Formula & Symmetry & Case & Theory & Remark & Result & expt. \\
\hline
K2AlO2F & P-3m1 & on the lattice of K2RhO2F & DFT (r2SCAN) & - & average nearest-neighbor distance ⟨dNN⟩ 2.310 Å; mean Al-site bond distance (CN = 6) 2.094 Å & - \\
hexagonal intermetallic TaPtCu & P-6m2, No. 187 & - & hybrid DFT (HSE06) & - & bulk modulus B0 234 GPa & - \\
trigonal InGeSbS & P3m1, No. 156 & - & LDA (VWN) & - & calculated direct band gap 0.554 eV & - \\
alpha-TeO2 & - & uniaxial [100] strain of -1.2% & DFT (r2SCAN) & - & atomic volume 15.0 A^3/atom & unstrained TeO2 (P41212): volume = 14.70 Å³/atom (diffraction) \\
tetragonal sodium magnesium tin selenide (Na2MgSnSe4) & I-4, No. 82 & at 1 GPa & DFT (r2SCAN) & - & atomic volume 27.8 A^3/atom & - \\
tetragonal Ga2At3 & I4_1/amd, No. 141 & under biaxial strain of -0.75% in the (110) plane & hybrid DFT (HSE06) & - & atomic volume 37.4 A^3/atom & - \\
monoclinic Li3TaSe3S & Cm, No. 8 & - & PET-OMAD-S (machine-learned potential) & without LO-TO splitting & highest Γ-point phonon frequency 404 cm⁻¹ & - \\
β1-Ni3Si & - & uniaxial [110] strain of +1% & hybrid DFT (HSE06) & without LO-TO splitting & highest Γ-point phonon frequency 332 cm⁻¹ & - \\
orthorhombic intermetallic AlZrZn2 & Amm2, No. 38 & - & DFT (PBEsol) & - & formation energy from the elements -0.19 eV per atom & - \\
tetragonal BaWO4 & - & at 6 GPa & DFT (PBEsol) & without LO-TO splitting & highest Γ-point phonon frequency 936 cm⁻¹ & BaWO4 (scheelite, I41/a) at ambient pressure: highest zone-centre phonon = 926 cm⁻¹ (single crystal, 300 K, Raman scattering) \\
B2 CdO & - & - & DFT (PBEsol) & - & atomic volume 12.0 A^3/atom & CdO (Fm-3m): volume = 12.94 Å³/atom (diffraction) \\
trigonal Mg2Pb2SSe3 & P3m1, No. 156 & - & DFT (r2SCAN) & - & electron effective mass 0.67 m_e & - \\